Computed values

1. Sb₂SSeTe (space group C2/m), 2D sheet, 3 layers thick: r2SCAN+D3(BJ) cleaving energy 0.29 J m⁻²
2. ordered Mg₀.₂Cd₀.₈Se₀.₄Te₀.₆ (space group Cm): HISS electron effective mass m* 0.14 m_0
3. ZnPd₁₄Nb (space group P4/mmm), neutral palladium vacancy (site 3 of 5), 32 atoms per supercell: DFT (r2SCAN) mean outward NN displacement Δr around the defect -0.028 angstrom, largest displacement of a host atom 0.049 angstrom
4. tungsten dichloride dioxide (WO₂Cl₂) (space group Cc), 2D sheet, 2 layers thick: HSE12s calculated minimum direct energy gap 3.328 eV; vs measured: bulk WO2Cl2 (Cc): band gap 2.8 eV (UV-vis diffuse reflectance)
5. CdSiP2 (space group I-42d): hybrid DFT (HSE06) calculated bandgap energy 2.01 eV; vs measured: band gap 2.2 eV (chalcopyrite, 0 K)
6. NiCo₂Fe₂ (space group I4mm), (100) face, 4.9 Å thick layer: HSEsol (remark: doubtful: the run may have ended in a false, metastable or unconverged electronic or spin state) near-Fermi-level density of states (DOS, window half-width ≈ 0.2 eV) 0.359 states/eV per atom, near-E_F spin polarization -30.11 %, largest atomic spin magnetic moment 3.333 μB
7. ordered LiBr₀.₅I₀.₅ (space group Cm), (010) face, 6.5 Å thick layer: DFT (r2SCAN) valence band maximum below the vacuum level 6.75 eV
8. Al₄AgNiCo₂ (space group Cmmm), neutral silver-on-aluminum antisite, 32-atom supercell, referenced to the pure elements: hybrid DFT (HSE06) (remark: doubtful: it includes the strain energy of another functional's geometry) formation energy E_f 1.50 eV
9. Ag₂SiTe₃ (space group Cc): MS0 electron effective mass m* 0.09 m_0
10. Hf2BC3 (space group Imm2): DFT (PBEsol) (remark: doubtful: the cell and its end members may not have kept one structure) alloy formation enthalpy from the P6/mmm parent compounds HfB₂ and HfC₂ 14.01 meV atom⁻¹
11. Sc3Au2Ga4 (space group C2/m), Si substituting for Ga (next to 1 Au and 2 Ga), 1 in 16: DFT (r2SCAN) near-Fermi-level density of states (DOS, window half-width ≈ 0.4 eV) 0.430 states/eV per atom
12. SrMgSn (space group Pnma), (010) surface, 4.9 Å film: DFT (PBEsol) E_surf 0.79 J m⁻²
13. Cu₅Ni₄Co (space group C2/m): DFT (PBEsol) lattice parameter a 12.69 angstrom, cell length b 3.500 angstrom, c 4.986 angstrom, ρ 9.380 g/cc, mean NN distance 2.450 angstrom, ∠(a, c) of the conventional cell 102.1 degrees
14. Ag₄LaCa₂Ba (space group R3̄m): r2SCAN+D3(BJ)-ATM near-Fermi-level density of states (DOS, window half-width ≈ 0.4 eV) 0.672 states/eV per atom
15. ThBaSb₂ (space group R3̄m), (112̄0) face, 9.2 Å thick layer: DFT (PBEsol) mean NN distance 3.135 angstrom, film thickness measured between the outermost atomic centers 6.998 angstrom, smallest interatomic separation 3.019 angstrom
16. AlWO₄ (space group Cmmm), potassium dopant on a tungsten site, 1 out of 4: DFT (PBEsol) substitution energy 4.68 eV